Computed values

Task: estimate the DFT-r2SCAN result for Cr1 N3 Rb3 (space group #2).
Answer: V/N 22 Å3/atom

Q: What does Boltzmann equation in PET-MAD, on a structure that the potential relaxed and DFT didn't give for Cs1 F3 Mg1 (space group #194) (temperature: 300)?
A: The Tr(κL)/3 at room temperature (BTE, ML interatomic potential) is 4.79 W/m·K, the phonon thermal conductivity in the direction of highest conductivity at room temperature from Boltzmann transport calculations with an ML potential is 12.95 W/m·K, the lattice thermal conductivity along the least conductive direction at room temperature (BTE, machine-learned potential) is 0.71 W/m·K, the κph anisotropy ratio (max/min, 300 K, MLFF + BTE) is 18.18, the mean lattice contribution to the thermal conductivity at room temperature with all elements monoisotopic (Boltzmann equation, machine-learnt potential) is 4.85 W/m·K and the average fractional linewidth Γ/ω at room temperature from the phonon BTE with an ML potential is 6.6 %.

Q: What does DFT-r2SCAN give for CsBO2 (space group Cmc21)?
A: The heat of formation is -2.4 eV/atom.
In the lab, CsBO2 (R-3c) shows a formation enthalpy of -972 kJ/mol, or -2.519 eV/atom (298 K).

Q: What does G0W0@r2SCAN give for CdZnSe2 (space group P3m1) (start: r²SCAN)?
A: The smallest vertical quasi-particle gap at the G₀W₀ level with an r²SCAN reference is 1.89 eV and the minimum direct gap minus fundamental gap from G0W0 on top of r2SCAN is 0.00 eV.
Experimentally, CdZnSe2 (alloy, F-43m) has a band gap of 2.1 eV (experimental value quoted from Adachi's 2009 compilation).

Q: What does PBEsol with the coupling to phonons give for B2 Nb1 Zr1 (space group #38)?
A: The Sommerfeld constant γ is 4.41 mJ/(mol K²).

Task: estimate the at 0 K, r2SCAN+rVV10 result for Ag1 In1 Si1 Te4 (space group #7).
Answer: largest clamped electro-optic coefficient 8.33 pm/V, largest n³r at constant strain 240.0 pm/V and clamped n³r/ε in the optimal direction (ε parallel to the applied field) 20.49 pm/V

Q: What does r2SCAN+rVV10 give for Bi3Te2S (space group P-3m1)?
A: The heat of formation is -0.2 eV/atom.

Task: estimate the DFT-r2SCAN result for Hg1 Ir2 S4 (space group #227).
Answer: mass density 8.82 g/cm3, decomposition energy (negative if stable) -3 meV per atom and cohesive energy 4.26 eV/atom